DFT results

When the (211) surface of YPd2Si (space group Pnma) is calculated with r²SCAN, the surface energy is 1.43 J/m².
When Cs1 Pd1 Si1 (space group P4/nmm, No. 129) is calculated with r2SCAN+rVV10, the formation energy is -0.34 eV per atom.
When Cu Σ5(310) with Zr is calculated with VASP (PBEsol), the work of separation is 3.91 J/m², the embrittling potency is -1.46 eV per solute, the segregation energy of the least bound solute is -1.75 eV and the boundary expansion is 1.14 Å.
We ran r²SCAN on Pd2 Pt1 Ra2 Tl1 (space group Cm, No. 8) and found that its formation energy is -0.51 eV per atom.
We ran r²SCAN on glaserite-type K₃TmV₂O₈ and found that its formation energy is -2.83 eV per atom.
We ran optB86b-vdW on As1 I2 Sc2 (space group R-3m, No. 166) and found that its magnetic moment is 0.00 μB per atom.
We ran r²SCAN on the Mo6 S8 Sn1(01-12) surface (space group R-3, No. 148) and found that its work function is 5.36 eV.
We ran r²SCAN on N8 O6 P6 Sr3 (space group P-3, No. 147) and found that its formation energy is -1.78 eV per atom.
When the (001) surface of Rh5AuBe4 (space group P4/mmm) is calculated with learned potential, on a structure that it relaxed and DFT didn't, the adsorption energy of N by a learned potential, on a structure that it relaxed and DFT didn't is -0.88 eV, the adsorption energy of O by a learned potential, on a structure that it relaxed and DFT didn't is 0.09 eV and the adsorption energy of N less that of O by a learned potential, on a structure that it relaxed and DFT didn't is -0.96 eV.
When Cu3 Se2 Tl1 (space group C2/m, No. 12) is calculated with HSE06, the theoretical least direct gap is 0.93 eV.
When Al1 Li3 Se3 (space group P1, No. 1) is calculated with r2SCAN+rVV10, the density is 3.27 g/cm³ and the cohesive energy is 3.67 eV/atom.
We ran r2SCAN+rVV10 on a neutral Cd vacancy in CsLaCdS3 (space group Cmcm) and found that its change of the net moment by a vacancy is 0.00 μB.
When Er1 Os1 Si1 (space group Pnma, No. 62) is calculated with r²SCAN (remark: 4f moments left out), the magnetic moment is 0.00 μB per atom.
When lithium replacing magnesium in H18 Mg8 Os3 Si1 (space group Pm-3m, No. 221) is calculated with r2SCAN, against HSE06's band edges, the dopant acceptor level above the valence-band top is 0.92 eV and the defect's deepest level, from the nearer band edge is 0.92 eV.
When hydrogen in palladium with a vacancy concentration of 10 ppm at +0.8 GPa and 140 °C is calculated with PBE (remark: positive pressure is hydrostatic tension), the migration barrier is 0.244 eV and the trap's binding energy is 0.147 eV.
When Mg2NiZn3 (space group R-3m) is calculated with r²SCAN, the density is 5.63 g/cm³, the energy above competing phases is -39 meV/atom, the cohesive energy is 2.33 eV/atom and the states at Fermi level is 0.29 per eV per atom.
We ran r²SCAN on Cl4 Li2 Mg1 (space group Cmmm, No. 65) and found that its formation energy is -2.11 eV per atom.
When Ga1 Hf1 Ir1 (space group P-62m, No. 189) is calculated with r²SCAN, the volume is 16.6 Å³ per atom.
When Hf4Hg4C3 (space group R-3m) is calculated with r²SCAN, the magnetic moment is 0.00 μB per atom.
We ran VASP (PBEsol with hybrid band edges) on ZnSe doped to 10^18.8 cm⁻³ with sodium, grown at 1000 °C in 10^−1 bar of hydrogen with the anion chemical potential a fraction 1 of the way from the anion-poor to the anion-rich limit, and subsequently annealed at 500 °C and found that its acceptor level is 0.0820 eV and its supersaturation is 0.128 eV.
When SiO₂ with the CAN topology at 338 K and 3 bar (pure-component CF₄) is calculated with our DFT code (PBE-D4), the heat of adsorption is 36.3 kJ/mol, the barrier through the crystal is 0.106 RT and the log10 of the Henry constant in mmol/(g bar) is 1.27.
When 1125 °C-annealed AlN with a GaN content of 9% and magnesium doping of 10^16.6 cm⁻³ (growth conditions: 1125 °C, anion share 1, 10^0 bar hydrogen) is calculated with HSE (33% exact exchange) (remark: hydrogen from H2 or its compound with the anion, whichever gives it the lower chemical potential), the acceptor level is 0.868 eV.
When Ba2 F2 Te1 (space group P-3m1, No. 164) is calculated with HSE06, the theoretical band gap is 3.04 eV.
We ran r²SCAN on Br2 Cd1 F2 K2 (space group I4/mmm, No. 139) and found that its density-of-states mass of the electrons is 0.46 mₑ, its electron mass in the lightest direction is 0.38 mₑ, its electron mass in the heaviest direction is 0.53 mₑ, its electrons' distance to the next band at their edge is 3.49 eV, its density-of-states mass of the holes is 6.49 mₑ and its hole mass in the lightest direction is 2.78 mₑ.
When the sulvanite-type copper tantalum sulfide(100) surface (space group P-43m, No. 215) is calculated with r2SCAN+rVV10, the semilocal ionisation energy is 4.77 eV and the semilocal electron affinity is 2.71 eV.
When As1 In1 O6 Ti1 (space group P312, No. 149) is calculated with r²SCAN, the magnetic moment is 0.00 μB per atom.
When Ge1 O6 Sb1 Sc1 (space group P321, No. 150) is calculated with NEVPT2, the energy of Cr³⁺'s ⁴T2 band is 1.98 eV and the energy of Cr³⁺'s ⁴T1(F) band is 2.98 eV.
When the O6 Re1 Ta1(10-1) surface (space group Cm, No. 8) is calculated with r2SCAN+rVV10 (remark: perhaps lowered by a distortion), the surface energy is 1.01 J/m².
We ran r²SCAN on interstitial H in TcAlGe (space group Fdd2) and found that its binding energy of one added H atom is -1.33 eV, its volume that one added H atom takes up is 3.9 Å³ and its change of the cell's net moment with one H atom added is 0.00 μB.
We ran RPBE on the Nb5 Sb4(110) surface (space group I4/m, No. 87) and found that its adsorption energy of H by RPBE is 0.18 eV.
We ran r2SCAN+rVV10 on Ac2 S2 Te1 (space group P-3m1, No. 164) and found that its density is 6.47 g/cm³, its energy above competing phases is -36 meV/atom and its cohesive energy is 5.63 eV/atom.
In experiments on PbI2 (P63mc), the band gap is 2.46 eV (nanostructure, 6 nm, band-edge photoluminescence peak wavelength). When 4H-lead iodide (space group P6₃mc, No. 186) is calculated with DD-RSH-CAM with spin-orbit coupling, the theoretical band gap is 2.59 eV.